- Al5NP4 (I-4): DFT-PBEsol mean long-wavelength refractive index 2.912
- TaMoS3Te (P3m1), -2% biaxial strain in the (0001) plane: r²SCAN+D3(BJ) mean atomic volume 20 Å^3/atom
- LaTiPt2Ge2 (P-3m1, No. 164), with the lattice vectors of LaScPt2Ge2: DFT (LDA) density of states within about 0.2 eV of the Fermi energy 0.676 states/eV per atom
- moncheite (PtTe2), -0.8% isotropic strain within the (0001) plane: v2-sregTM computed E_g 0.0 eV; vs experiment: PtTe2 (layered 1T, P-3m1): band gap 0.5 eV (monolayer, scanning tunneling spectroscopy)
- NbTe2Br2 (P-1, No. 2), +1.5% isotropic strain within the (001) plane: M06-HF computed E_g (direct) 6.019 eV
- Mg2La3In (Cmmm, No. 65): PET-OMat-S (machine-learned potential) mean atomic volume 31 Å^3/atom
- PtNi2Si4 (R-3m, No. 166): HSEsol mean atomic volume 13 Å^3/atom
- HfPd2 (I4/mmm): N12 mean atomic volume 17 Å^3/atom
- palmierite-type Ba3P2O8, +4.5% shear deformation between [1-100] and [11-20]: DFT-r2SCAN (remark: without LO-TO splitting) highest phonon wavenumber at q = 0 (without LO–TO splitting) 1046 cm^-1; vs experiment: unstrained Ba3P2O8 (R-3m): highest zone-centre phonon 1043 cm⁻¹ (powder, Raman)
- hcp Ar (P63/mmc, No. 194), external pressure of 4 GPa: PET-OMat-S+D3(BJ) (machine-learned potential) (remark: without LO-TO splitting) highest phonon wavenumber at q = 0 (without LO–TO splitting) 155 cm^-1
- CsRbSn2O3 (R-3m, No. 166), external pressure of 3 GPa: SevenNet-l3i5 (machine-learned potential) mean atomic volume 23 Å^3/atom
- Ga2InAsSb2 (Imm2, No. 44), uniaxial strain ∥ [001]: +1.5%: DFT-r2SCAN lowest Γ-point phonon frequency excluding acoustic modes (imaginary reported as negative) 46.96 cm^-1
- LiMgHgAs (F-43m, No. 216): DFT-HSE06 computed E_g 0.2 eV
- ZrNbN2 (Pmma): DFT-PBEsol bulk modulus K 298 GPa
- HfPd3Au2 (Cmmm, No. 65): DFT-HSE06 ΔE_f -0.7 eV atom⁻¹
- Cs2LiAlCl6 (Fm-3m, No. 225): vdW-DF-cx bulk modulus K 29 GPa
- Ag2AuSn2 (P3m1, No. 156), with the lattice vectors of Pd2AuSn2: DFT-PBEsol density of states within about 0.2 eV of the Fermi energy 0.337 states/eV per atom, free-carrier plasma energy averaged over all directions 6.611 eV, ab-plane unscreened plasma frequency 7.124 eV, ħω_p,c 5.442 eV, ⟨ρλ⟩ (orientational average) 11.65 10⁻¹⁶ Ω m², basal-plane resistivity scaling figure of merit (ρ_0λ) 10.31 10⁻¹⁶ Ω m²
- Ga2S2Se (I41md, No. 109): WC ΔE_f -0.6 eV atom⁻¹
- ordered Mg2Pd3Sb0.5As0.5 (C2/m, No. 12): optB88-vdW computed E_g 0.0 eV
- AgAlCOCl4 (P-1, No. 2): rVV10 (remark: doubtful) electron effective mass 2.34 m_0
- Mg4InGaNb2N8 (Pm): mBEEF directional harmonic mean hole mass ⟨1/m_h*⟩⁻¹ 1.875 m_0
- WPt2Se4Te2 (C2/m, No. 12): DFT-HSE06 density of states within about 0.2 eV of the Fermi energy 0.603 states/eV per atom
- ordered Ga0.25Al0.75N (R3m, No. 160), +1% isotropic strain within the (0001) plane: DFT-r2SCAN E_strain 3.148 meV/atom, average in-plane stress (tensile positive) 4.904 GPa
- Ag5Al (P4/mmm, No. 123), uniaxial strain ∥ [100]: +0.75%: PET-OMAD-S (machine-learned potential) mean atomic volume 16 Å^3/atom